Computed values

TaVO₅ (Pnma, #62), Ag(V) center, site fraction 1/4 / HSE06 / theoretical maximum gap around the Fermi energy: 1.642 eV / theoretical ε(lowest unoccupied) − ε(highest occupied): 1.642 eV / total spin moment per cell: 2 μB / maximum spin magnetic moment on a single atom: 0.425 μB
SnGeSi4N8 (I-4), neutral Ge-on-Si antisite, 28-atom cell / AM05 / theoretical maximum gap around the Fermi energy: 2.689 eV / theoretical ε(lowest unoccupied) − ε(highest occupied): 2.689 eV
MgInAlO₄ (Cm, #8) / rev-vdW-DF2 / theoretical maximum gap around the Fermi energy: 2.484 eV / theoretical ε(lowest unoccupied) − ε(highest occupied): 2.484 eV
1T-tin diselenide / HSE06 / theoretical maximum gap around the Fermi energy: 1.305 eV / theoretical ε(lowest unoccupied) − ε(highest occupied): 1.305 eV; vs observed: band gap = 1.0 eV (CdI2 type (C6), indirect)
Na₂MnGeO₄ (Pc, #7) / HSE06 / theoretical maximum gap around the Fermi energy: 2.943 eV / theoretical ε(lowest unoccupied) − ε(highest occupied): 2.943 eV / maximum spin magnetic moment on a single atom: 4.239 μB
K₂Bi₈Se₁₃ (P1̄, #2), Sb(Se) center (site 4 of 7), site fraction 1/26 / GGA-PBEsol / theoretical maximum gap around the Fermi energy: 0.210 eV / theoretical ε(lowest unoccupied) − ε(highest occupied): 0.000 eV; vs observed: undoped K2Bi8Se13 (β, P21/m): band gap = 0.59 eV (298 K)
ferroelectric lithium niobate (R3c, #161) / HSE06 / theoretical maximum gap around the Fermi energy: 5.042 eV / theoretical ε(lowest unoccupied) − ε(highest occupied): 5.042 eV; vs observed: optical gap = 3.81 eV (optical absorption)
CdHg₃Te₄ (I4̄2m, #121), V(Hg)× center (site 1 of 2), 32-site supercell / HSE06 / theoretical maximum gap around the Fermi energy: 0.469 eV / theoretical ε(lowest unoccupied) − ε(highest occupied): 0.000 eV